DFT results

Li2PtIn (F-43m, no. 216); PBEsol; formation energy from the elements: -0.56 eV/atom
TaNbS5 (Pm, no. 6); LAK (remark: doubtful: it includes the strain energy of another functional's geometry); formation energy from the elements: -0.77 eV/atom
Zr2CdC (P63/mmc, no. 194); PBEsol; formation energy from the elements: -0.60 eV/atom
Y2CrPt3Si4 (P-4m2, no. 115); PBEsol; formation energy from the elements: -1.01 eV/atom
Ba4SnF10 (I4/m); PET-MAD-S 1.6 (machine-learned potential); formation energy from the elements: -3.84 eV/atom
Sr2OsBiO6 (R-3, no. 148); HSE06 (remark: doubtful: it includes the strain energy of another functional's geometry); formation energy from the elements: -1.86 eV/atom
Pt5NiAs (P4/mmm, no. 123); MACE-MPA-0 (machine-learned potential); formation energy from the elements: -0.12 eV/atom
Mn4PdNi (Amm2); r2SCAN; formation energy from the elements: 0.42 eV/atom
InYTe2 (Cccm, no. 66); PBEsol; formation energy from the elements: -0.79 eV/atom
AgCu5P (P4/mmm, no. 123); MACE-MPA-0 (machine-learned potential); formation energy from the elements: 0.03 eV/atom
ordered P4Se0.5S2.5 (C2/m, no. 12); vdW-DF-C09 (remark: doubtful: it includes the strain energy of another functional's geometry); formation energy from the elements: -0.06 eV/atom
Ti3MoIr2 (P-3m1, no. 164); BEEF-vdW (remark: doubtful: it includes the strain energy of another functional's geometry); formation energy from the elements: -0.74 eV/atom
Mg5NiIn (P4/mmm, no. 123); GAM; formation energy from the elements: 0.11 eV/atom
Pb3CGe2 (P-4m2, no. 115); PBEsol+D3(BJ) (remark: doubtful: it includes the strain energy of another functional's geometry); formation energy from the elements: 0.83 eV/atom
CsKNH5 (Cm); HSE06; formation energy from the elements: -0.25 eV/atom
Pb3SnSeTe3 (R3m, no. 160); LDA; formation energy from the elements: -0.37 eV/atom
BaNa6Sb (R-3m); PBEsol; formation energy from the elements: -0.11 eV/atom
Mg7S5SeTe (R3m, no. 160); PBEsol; formation energy from the elements: -1.32 eV/atom
ordered Ti0.5Zr0.5O2 (C2/m, no. 12); r2SCAN; formation energy from the elements: -3.52 eV/atom [lab value: ZrTiO4 (alloy, Pbcn): formation enthalpy -2024 kJ/mol (298.15 K, oxide-melt solution calorimetry)]
Au2Mg3 (R-3m); PBEsol; formation energy from the elements: -0.28 eV/atom
Li3VO4 (I4/mmm, no. 139); LDA (remark: doubtful: it includes the strain energy of another functional's geometry); formation energy from the elements: -2.43 eV/atom
YSb (P4/mmm, no. 123); PBEsol (remark: doubtful); formation energy from the elements: -0.88 eV/atom [lab value: YSb (NaCl type, Fm-3m): formation enthalpy -53 kcal/mol]
RbZnP (P-6m2); BEEF-vdW; formation energy from the elements: -0.45 eV/atom
V3C2 (Cmcm, no. 63); PBEsol; formation energy from the elements: -0.60 eV/atom
InSeF (C2/m); HSE06+D3(BJ) (remark: doubtful: it includes the strain energy of another functional's geometry); formation energy from the elements: -1.48 eV/atom
Zn6NSbBi2 (Fm-3m, no. 225); HSE06 (remark: doubtful: it includes the strain energy of another functional's geometry); formation energy from the elements: 0.30 eV/atom
Sn7Ge4Si (P3m1, no. 156); PET-OMat-S (machine-learned potential); formation energy from the elements: 0.09 eV/atom
TlCdCrCl6 (P312, no. 149); rSCAN (remark: doubtful: it includes the strain energy of another functional's geometry); formation energy from the elements: -1.38 eV/atom
Y4PtGa3 (Imm2, no. 44); SevenNet-l3i5 (machine-learned potential); formation energy from the elements: -0.81 eV/atom
Ba2OsBiO6 (R-3, no. 148); r2SCAN; formation energy from the elements: -2.07 eV/atom
Ta2MoSi2 (P4/mbm, no. 127); HSE06; formation energy from the elements: -0.57 eV/atom
CCl2Se4 (Pna21, no. 33); PET-OMat-S+D3(BJ) (machine-learned potential); formation energy from the elements: -0.02 eV/atom